First-principles data

Within TASK, InAg₂PdCo [P3m1] (+2.4% biaxial strain in the (0001) plane) is found to have a net moment of 0.4 μB/atom.

Within r2SCAN+D3(BJ), YBO₂Se [Cmc2₁] is found to have a static permittivity of 9.

Within PBEsol, ordered InP₀.₈As₀.₂ [I4̄m2] is found to have an energy of formation of -0.2 eV/atom.

AgY₂RbS₄ [P6̄m2] was studied in BEEF-vdW, where its computed smallest direct gap equals 2.700 eV.

Within HSE06, TaWNb2C4 [Pmm2] (on the lattice of TaWMo2C4) is found to have a density of states within about 0.2 eV of the Fermi level of 0.450 states/eV per atom.

Within r2SCAN, Al₃PtSr [I4mm] is found to have a computed band gap of 0.0 eV.

Within PET-OMAD-S (machine-learned potential), scheelite-type scandium vanadate (remark: without LO-TO splitting) is found to have a top optical phonon of 811 cm-1. Experiment gives ScVO4 (I41/a) a highest zone-centre phonon of 826.1 cm⁻¹ (powder, Raman).

Within PBEsol, TlLa₂NaTe₄ [P2/m] is found to have a volume of 35 Å³/atom.